{"formula": "trigonal Ga2Mn2Si", "sg": "P-3m1, No. 164", "case": "ferromagnetic", "xc": "vdW-DF2", "total magnetic moment per atom [μ_B/atom]": 0.76}
{"formula": "rhombohedral Al4NiRh2", "sg": "R-3m, No. 166", "xc": "HSE06 hybrid DFT", "formation enthalpy [eV/atom]": -0.99}
{"formula": "half-Heusler PtTiGe", "sg": "F-43m, No. 216", "case": "+1.5% [110] uniaxial strain", "xc": "HSE06 hybrid DFT", "remark": "doubtful", "conduction-band effective mass [m₀]": 1.57}
{"formula": "ZrTiSn2Se2", "sg": "P4mm", "xc": "LAK", "density of states within about 0.2 eV of the Fermi energy [states/eV per atom]": 0.357}
{"formula": "orthorhombic C10H6As4S4", "sg": "Fmmm, No. 69", "xc": "r²SCAN+D3(BJ)", "density [g/cm3]": 2.330, "average nearest-neighbor distance [Å]": 1.409, "average distance from the S site to the atoms in its nearest-neighbour shell [Å]": 1.346}
{"formula": "monoclinic Zn2HgCdTe4", "sg": "Pm, No. 6", "case": "ε_biax = -1.2% in the (001) plane", "xc": "r²SCANh", "computed band gap [eV]": 1.39}
{"formula": "Ni3Mg2Si Laves phase", "case": "-1% [0001] uniaxial strain", "xc": "MS2", "density of states within about 0.2 eV of the Fermi energy [states/eV per atom]": 0.370}
{"formula": "TaW2Cu", "sg": "Fm-3m", "xc": "r2SCAN meta-GGA", "remark": "doubtful", "density of states within about 0.2 eV of the Fermi energy [states/eV per atom]": 0.729}
{"formula": "monoclinic NbSr2N3", "sg": "C2/c, No. 15", "case": "ε_biax = +1% in the (001) plane", "xc": "DFT (PBEsol)", "remark": "doubtful", "conduction-band effective mass [m₀]": 1.04}
{"formula": "trigonal Ag2SrSeTe", "sg": "P3m1, No. 156", "case": "ε_biax = -1.5% in the (10-10) plane", "xc": "rev-vdW-DF2", "atomic volume [Å³/atom]": 27.0}
{"formula": "monoclinic Pb3GeO8", "sg": "P2, No. 3", "case": "ε_biax = -1.5% in the (001) plane", "xc": "DFT (PBEsol)", "atomic volume [Å³/atom]": 12.4}
{"formula": "rhombohedral GaCe", "sg": "R-3m, No. 166", "xc": "PET-OMat-S (machine-learned potential)", "atomic volume [Å³/atom]": 22.5}
{"formula": "BSe", "sg": "F-43m", "xc": "rev-vdW-DF2", "atomic volume [Å³/atom]": 15.4}
{"formula": "tetragonal ZnPt6Mn", "sg": "P4/mmm, No. 123", "xc": "SevenNet-0 (machine-learned potential)", "atomic volume [Å³/atom]": 15.3}
{"formula": "rhombohedral ZrMnY2S6", "sg": "R3, No. 146", "case": "up-up-down spin configuration", "xc": "PBEsol+SOC", "maximum local spin moment [μB]": 4.144, "max. abs. orbital moment on a single atom [μB]": 0.004, "energy relative to the solution from a ferromagnetic initial guess [meV per Mn atom]": -13.31}
{"formula": "cubic MgMnNb6", "sg": "Pm-3, No. 200", "xc": "r2SCAN meta-GGA", "atomic volume [Å³/atom]": 17.2}
{"formula": "Ni7GeAs2", "sg": "I4/mmm", "xc": "r2SCAN meta-GGA", "atomic volume [Å³/atom]": 12.3}
{"formula": "rhombohedral CB4Cl6O", "sg": "R3m, No. 160", "case": "at 1.5 GPa", "xc": "GLLB-SC", "remark": "doubtful", "hole eff. mass (directional harmonic avg.) [m₀]": 4.154}
{"formula": "tetragonal Zn3Cr4Hf", "sg": "P4/mmm, No. 123", "case": "in the HfCr4Al3 lattice", "xc": "PET-OMat-S (machine-learned potential)", "bulk modulus [GPa]": 113}
{"formula": "TaW3SSe7", "sg": "Cm", "xc": "r²SCAN+D3(BJ)", "a-axis length [Å]": 26.44, "cell parameter along the b axis [Å]": 3.322, "lattice parameter c [Å]": 5.753, "density [g/cm3]": 8.868, "average nearest-neighbor distance [Å]": 2.506, "conventional-cell β [degrees]": 102.5}
{"formula": "CO2", "sg": "P42/mnm", "case": "at 2 GPa", "xc": "TASK", "computed band gap [eV]": 8.95}
{"formula": "orthorhombic C8H10", "sg": "Pbca, No. 61", "experiment": "a = 5.953, b = 16.743, c = 7.059 Å (150 K, diffraction, on the paper's own axes)", "xc": "HSE06+D3", "remark": "doubtful: two programs disagree under rVV10", "a-axis length [Å]": 5.859, "lattice parameter c [Å]": 6.946}
{"formula": "tetragonal Ni2PtMn", "sg": "P4/mmm, No. 123", "xc": "PET-OMat-S (machine-learned potential)", "formation enthalpy [eV/atom]": -0.25}
{"formula": "tetragonal La2SiO2", "sg": "I4/mmm, No. 139", "xc": "HISS+SOC", "computed band gap [eV]": 0.00}
{"formula": "monoclinic Ti2Al2O7", "sg": "C2/c, No. 15", "case": "+2.25% [001] uniaxial strain", "xc": "DFT (PBEsol)", "remark": "doubtful", "hole eff. mass (directional harmonic avg.) [m₀]": 2.586}
{"formula": "FeIn2S4", "sg": "I-4", "case": "-1.5% biaxial strain in the (110) plane, other dimensions held", "xc": "DFT (PBEsol)", "total magnetic moment per atom [μ_B/atom]": 0.57}
{"formula": "rhombohedral H4GeNI3", "sg": "R3, No. 146", "xc": "SevenNet-0+D3(BJ) (machine-learned potential)", "remark": "doubtful: it relaxed to a cell whose proportions differ from the given one's by over 8%", "atomic volume [Å³/atom]": 21.4}
{"formula": "tetragonal AgAu4", "sg": "I4/m, No. 87", "xc": "EAM (force field)", "atomic volume [Å³/atom]": 16.8}
{"formula": "tetragonal Ru3MnW2", "sg": "P4/mmm, No. 123", "xc": "WC", "remark": "not the ground state", "density of states within about 0.2 eV of the Fermi energy [states/eV per atom]": 0.998, "spin polarization near the Fermi level [%]": 0.78}
{"formula": "CsNa2Sb", "sg": "Fm-3m", "xc": "DFT (PBEsol)", "a-axis length [Å]": 7.989, "density [g/cm3]": 3.917, "average nearest-neighbor distance [Å]": 3.459}
{"formula": "rock-salt ZnS", "sg": "Fm-3m", "case": "-1.6% biaxial strain in the (001) plane", "experiment": "unstrained ZnS (F-43m): refractive index 2.364 (at 600 nm, minimum deviation in a prism)", "xc": "DFT (PBEsol)", "reflectance (589 nm) [%]": 30.27, "n at 589 nm": 3.446, "absorption index k at 589 nm": 0.008, "n at 193 nm": 1.470, "absorption index k at 193 nm": 2.448}
{"formula": "MgNbRuAl", "sg": "F-43m", "xc": "vdW-DF", "shear modulus (VRH average) [GPa]": 59.89, "Hill Young's modulus E_H [GPa]": 157.7, "elastic constant C11 [GPa]": 184.0, "elastic constant C12 [GPa]": 122.9, "elastic constant C44 [GPa]": 93.70}